DFT results

r2SCAN+rVV10 gives LiN3 (C2/m) a modulus of rigidity of 20 GPa and an elastic modulus of 52 GPa.
r2SCAN+rVV10 gives Nb3TaTe8 (P-6m2) a modulus of rigidity of 22 GPa and an elastic modulus of 54 GPa.
DFT (r2SCAN) predicts that SnCu3 (Cmcm) has a modulus of rigidity of 48 GPa and an elastic modulus of 127 GPa. Experimentally, it has a shear modulus of 46.7 GPa (by the pulse-echo method) and a Young's modulus of 123.2 GPa (by the pulse-echo method).
DFT (r2SCAN) gives Sn2Ca6O (Fm-3m) a modulus of rigidity of 39 GPa and an elastic modulus of 91 GPa.
DFT (r2SCAN) gives NiYSi (Pnma) a modulus of rigidity of 66 GPa and an elastic modulus of 167 GPa.
r2SCAN+rVV10 gives Cd2GeSiAs4 (I-4) a modulus of rigidity of 32 GPa and an elastic modulus of 84 GPa.
DFT (r2SCAN) predicts that Zn5Y2Si (Cmcm) has a modulus of rigidity of 59 GPa and an elastic modulus of 146 GPa.
DFT (r2SCAN) gives IrCrO4 (I4_1md) a modulus of rigidity of 109 GPa and an elastic modulus of 286 GPa.
DFT (r2SCAN) gives CdBeS2 (Pna21) a modulus of rigidity of 35 GPa and an elastic modulus of 90 GPa.
DFT (r2SCAN) gives Sc5Ge3 (P6_3/mcm) a modulus of rigidity of 73 GPa and an elastic modulus of 172 GPa.
DFT (r2SCAN) predicts that Hf2CN (R-3m) has a modulus of rigidity of 199 GPa and an elastic modulus of 477 GPa.
DFT (r2SCAN) gives SrS3 (Pc) a modulus of rigidity of 13 GPa and an elastic modulus of 35 GPa.
DFT (r2SCAN) predicts that LiGeSe2 (P-1) has a modulus of rigidity of 12 GPa and an elastic modulus of 31 GPa.
DFT (r2SCAN) gives Nb3Te4 (P6_3/m) a modulus of rigidity of 39 GPa and an elastic modulus of 96 GPa.
r2SCAN+rVV10 gives Sc5GeTe4 (R-3m) a modulus of rigidity of 40 GPa and an elastic modulus of 100 GPa.
DFT (r2SCAN) predicts that ZnMgSe2 (I-42d) has a modulus of rigidity of 22 GPa and an elastic modulus of 59 GPa.